We ran PET-OMat-S (machine-learned potential) on Hg2SeTe (Pmmn) and found that its volume is 26.9 Å³/atom.
We ran mBEEF on tetragonal ZnSiN2 (I-42d) (at p = 15 GPa) and found that its volume is 9.6 Å³/atom.
When trigonal BaNiZnF6 (P312) is calculated with DFT (PBEsol), the volume is 15.1 Å³/atom.
We ran r2SCAN meta-GGA on L11 PdAg and found that its volume is 15.9 Å³/atom.
When tetragonal PtCu3 (I4/mmm) is calculated with DFT (PBEsol), the volume is 12.3 Å³/atom.
When rhombohedral TaTiMoP3 (R3) is calculated with TM, the volume is 14.9 Å³/atom.
When In7N2P4As (R3m) (-1.5% uniaxial strain along [11-20]) is calculated with GFN1-xTB (tight binding), the volume is 23.9 Å³/atom.
We ran MACE-MPA-0 (machine-learned potential) on cubic spinel MgV2O4 (+1% (001) biaxial strain) (remark: not the ground state) and found that its volume is 11.5 Å³/atom. Experimentally, unstrained MgV2O4 (Fd-3m) has a volume of 10.66 Å³/atom (diffraction).
When trigonal HfSnS3Te (P3m1) is calculated with r2SCAN+rVV10, the volume is 25.1 Å³/atom.
We ran r2SCAN+rVV10 on rhombohedral ordered Hg0.8Cd0.2Se0.2Te0.8 (R3m) and found that its volume is 33.6 Å³/atom.
When tetragonal ordered KNaS0.5Se0.5 (P4mm) is calculated with DFT (PBEsol), the volume is 26.8 Å³/atom.
We ran DFT (PBEsol) on Rb2PdCl3Br (Amm2) and found that its volume is 32.7 Å³/atom.